Computed values

compound & symmetry & case & theory & remark & ionization potential [eV] & measured \\
\hline
HfO$_{2}$ & - & (001)-oriented film, about 8 Å thick, with tungsten in place of the outermost hafnium & PBE & - & 3.9 & - \\
BiSbSe$_{3}$ & R3m & nanosheet, thickness of 3 layers & PBE & doubtful & 5.3 & - \\
CaGa2As2 & R-3m & (11-20) surface, 8.1 Å film & PBE & - & 3.7 & - \\
As$_{2}$Se$_{3}$ & C2/m & nanosheet, thickness of 2 layers & PBE+D3(BJ) & - & 5.1 & - \\
AlN & - & (001)-oriented film, slab thickness of about 8 Å & rSCAN & - & 5.0 & - \\
Na2LiN3O6 & Imm2 & (010) surface, 5.1 Å film & revPBE & - & 4.8 & - \\
BiSb$_{3}$Te$_{6}$ & Pm & nanosheet, 1-layer & PBE+D3(BJ) & - & 5.0 & - \\
GaS & R-3m & sheet, 3 layers & revPBE+D3(BJ) & - & 5.7 & GaS (P63/mmc): ionisation energy 6.5 eV (ultraviolet photoemission in ultrahigh vacuum) \\
ordered Ge$_{0.5}$Si$_{0.5}$O$_{2}$ (010) & Cmmm & film thickness 9.2 Å & PBEsol & - & 7.6 & - \\
LaSbTe & - & (100)-oriented film, thickness ≈ 9 Å, indices referred to the ordered cell & PBEsol & - & 4.4 & - \\
rock salt BaS (110) & Fm$\bar{3}$m & film thickness 8.9 Å & PBE & - & 3.8 & BaS (cubic, Fm-3m): ionisation energy 4.9 eV (298 K, photoelectric threshold) \\
Si (001) & - & 5.5-Å-thick slab passivated with hydrogen & HSEsol & - & 5.9 & - \\
BiScSe$_{2}$Te & R3m & nanosheet, 1-layer & r2SCAN & doubtful & 6.0 & - \\
ordered Cd$_{0.5}$Zn$_{0.5}$Te (11$\bar{2}$0) & P3m1 & film thickness 8.8 Å & LDA & - & 5.5 & - \\
In2TeSe & Cm & sheet, 2 layers & PBE+D3(BJ) & doubtful & 5.2 & - \\
Cd$_{2}$P$_{3}$Cl (001) & C2/c & film thickness 3.8 Å & PBE & - & 5.0 & - \\
SiO2 & - & (0001) film, about 7 Å thick & HSE06@PBE & - & 9.8 & - \\
GaAl$_{4}$AsSb$_{4}$ (010) & P1 & film thickness 4.3 Å & r2SCAN & - & 5.4 & - \\
ordered Mg$_{0.25}$Cd$_{0.75}$S (010) & P2$_{1}$/m & film thickness 7.6 Å & PBEsol+D3 & - & 5.1 & - \\
In$_{2}$GaN$_{3}$ (100) & Cmc2$_{1}$ & film thickness 10.4 Å & HSE06@PBE & - & 5.9 & - \\
ordered Mg$_{0.6}$Zn$_{0.4}$O (001) & Immm & film thickness 7.5 Å & PBEsol & - & 4.1 & - \\
ordered KCl$_{0.5}$I$_{0.5}$ (11$\bar{2}$0) & R$\bar{3}$m & film thickness 4.5 Å & HSE06@PBE & - & 6.3 & - \\
BiSbSeTe$_{2}$ & C2/m & nanosheet, thickness of 2 layers & PBE+D3(BJ) & - & 4.9 & - \\
ZrSiC$_{2}$ (11$\bar{2}$0) & R3m & film thickness 9.9 Å & PBEsol & - & 3.7 & - \\
BiSbS3 & R3m & sheet, 3 layers & HSE06 & doubtful & 5.9 & - \\
ordered W$_{0.5}$Mo$_{0.5}$S$_{2}$ & Pmmn & nanosheet, thickness of 3 layers & LDA & - & 5.5 & - \\
ordered Sn$_{0.5}$Ge$_{0.5}$Te (11$\bar{2}$0) & C2/m & film thickness 4.3 Å & LDA & - & 4.5 & - \\
zinc-blende SnC & F-43m & (110) surface, 7.2 Å film, hydrogen-capped & LDA & - & 4.7 & - \\
BiSb$_{3}$SeTe$_{5}$ (010) & Cm & film thickness 8.5 Å & revPBE & - & 4.9 & - \\
AlAs & - & (110)-oriented film, slab thickness of about 8 Å & BLYP & - & 5.2 & - \\
rutile TiO2 & P42/mnm & (101) surface, 5.0 Å film & HSE06 & - & 8.0 & TiO2 (P42/mnm): ionisation energy 7.57 eV (single crystal, (001) face, UPS work function plus XPS valence-band edge) \\
ordered Mg$_{0.5}$Zn$_{0.5}$O (11$\bar{2}$0) & P3m1 & film thickness 6.5 Å & PBEsol+D3(BJ) & - & 5.7 & - \\